Calculated properties

According to DFT-r2SCAN, the C14 TaCo2 (10-10) surface (8.1 Å slab) (remark: doubtful: the average over energy may be far from the value at the Fermi level itself, and can even change the other way) has an average DOS within approximately ±0.2 eV of the Fermi level of 1.308 states/eV per atom.

At the MACE-MPA-0 (machine-learned potential) level, Tl6Al4Ga2S3Se9 (space group Cm) (remark: doubtful: it includes the strain energy of another functional's geometry) shows an energy of mixing ΔE_mix (reference states: Tl2Ga2SSe3 and Tl2Al2SSe3, both in space group P3m1) of -5.566 meV per atom.

According to DFT-PBEsol, a neutral B interstitial in Hf5C2N3 (space group C2/m) (30-atom cell) has an average DOS within approximately ±0.4 eV of the Fermi level of 0.238 states/eV per atom.

According to DFT-PBE, B2 YCu has an average DOS within approximately ±0.4 eV of the Fermi level of 0.718 states/eV per atom.

At the HSEsol level, a neutral As-on-In antisite in zinc-blende InAs (space group F-43m) (32-atom cell) shows a calculated maximum gap around the Fermi energy of 0.739 eV and a calculated ε(lowest unoccupied) − ε(highest occupied) of 0.739 eV. When InAs (F-43m) is measured, the band gap is 0.42 eV (at 2 K, by photoluminescence, on a single crystal).

At the DFT-PBEsol level, Te_Cl in TiOHCl (space group Pmm2) (12.5% Te doping) shows a lattice parameter a of 3.046 Å, a unit-cell edge length b of 2.992 Å, a c-axis lattice parameter of 5.429 Å, a mean dopant-site bond length (CN = 4) of 2.503 Å and a change in average atomic volume of 2.862 %.

At the DFT-PBE level, ordered Mg0.5Cd0.25Zn0.25O (space group Pm) shows a lattice parameter a of 5.399 Å, a unit-cell edge length b of 3.360 Å and a c-axis lattice parameter of 5.893 Å.

At the DFT-HSE06 level, the h-MgO (10-10) surface (15.2 Å slab) shows a calculated bandgap energy of 4.52 eV. In the lab, bulk MgO (magnesia, Fm-3m) shows a band gap of 7.8 eV.

According to r²SCAN+rVV10, the LuOs2Si2 (100) surface (space group I4/mmm) (6.2 Å slab) (remark: doubtful: it includes the strain energy of another functional's geometry) has an E_surf of 2.83 J m⁻².

At the PET-OMAD-S (machine-learned potential) level, Sc4AlGaN6 (space group Cm) shows a V/N of 10.4 Å3/atom.

At the DFT-PBE level, a neutral Al vacancy in CsAlO2 (space group Fd-3m) (32-atom cell) shows an average outward breathing displacement of the defect's nearest neighbours of 0.253 Å and a largest host-atom relaxation distance of 0.853 Å.

According to DFT-PBEsol, the LuF3 (11-20) surface (space group P-3m1) (5.8 Å slab) has an electron affinity (EA) of 1.80 eV.

At the DFT-PBE level, HfTi2N3 (space group I4/mmm) shows an average DOS within approximately ±0.4 eV of the Fermi level of 0.378 states/eV per atom.

At the DFT-PBEsol level, Fe_Ta in a sheet of TaS2 (site fraction 1/12) (remark: doubtful) shows an E_vac − EF of 5.27 eV.

At the DFT-HSE06 level, V_S (q = 0) (site 2 of 2) in Pb3S2Se (space group P-3m1) (36-site supercell) shows a calculated maximum gap around the Fermi energy of 0.479 eV and a calculated ε(lowest unoccupied) − ε(highest occupied) of 0.479 eV.

At the PBE+D3(BJ) level, a free-standing 2D crystal of tolbachite (CuCl2) (2 layers thick) shows a cleaving energy of 0.22 J m⁻².

At the DFT-PBEsol level, CsMnI3 (space group P63/mmc) shows a maximum atom-resolved spin moment of 4.553 μ_B. Measurements on it find an ordered moment of 3.7 μB (powder, for Mn, neutron diffraction).

At the DFT-PBEsol level, K2WO4 (space group C2/m) shows a V/N of 18.2 Å3/atom. When it is measured, the volume is 18.36 Å³/atom (diffraction).

At the DFT (LDA) level, Ti6BGa2 (space group P-62m) shows an average DOS within approximately ±0.4 eV of the Fermi level of 1.074 states/eV per atom.

According to DFT-PBE, O_N (site 2 of 2) in beta-Si3N4 (site fraction 1/24) has an energy of substitution of 1.13 eV.

At the LAK level, Li9Bi2Sb (space group Immm) shows a calculated bandgap energy of 0.67 eV.

At the DFT-PBEsol level, Sc3InGa2N6 (space group Cm) shows an electron effective mass of 0.45 mₑ.

According to PBE+D3(BJ), ordered In0.75Ga0.25Te0.25Se0.75 (space group P3m1) has a heat of formation of -0.40 eV/atom.

According to PET-OMat-S (machine-learned potential), Ti2HfCN2 (space group I4/mmm) has a V/N of 10.7 Å3/atom.

According to r²SCAN+D3(BJ), ordered Hf0.5Zr0.5SnS4 (space group Pm) has an avg. interlayer spacing of 5.917 Å.

At the DFT-PBE level, FeNi3Si2 (space group Amm2) (remark: doubtful: it includes the strain energy of another functional's geometry) shows a heat of formation of -0.33 eV/atom.

According to PBE+D3(BJ), the (11-20) surface of Al2PAs (space group R3m) (9.9 Å film) has a calculated bandgap energy of 0.91 eV.

At the DFT-PBE level, the CoPtSi2 (001) surface (space group P21) (9.6 Å slab) shows an average DOS within approximately ±0.2 eV of the Fermi level of 0.591 states/eV per atom.

At the DFT-r2SCAN level, a neutral O interstitial in BaFe2Al9 (space group P6/mmm) (24-atom cell) shows a largest host-atom relaxation distance of 0.259 Å.

At the DFT-PBEsol level, V_Nd (q = 0) in NdB6 (space group Pm-3m) (28-site supercell) shows an average outward breathing displacement of the defect's nearest neighbours of -0.009 Å and a largest host-atom relaxation distance of 0.011 Å.

At the DFT-PBE level, the Ni3Sn4 (001) surface (space group C2/m) (5.1 Å slab) shows a mean distance to the closest neighbouring atom of 2.563 Å, a film thickness (nucleus to nucleus) of 3.027 Å and a shortest interatomic distance of 2.539 Å.

According to HSE06@PBE, the BaAg2SnSe4 (001) surface (space group I222) (8.6 Å slab) has an electron affinity (EA) of 3.96 eV.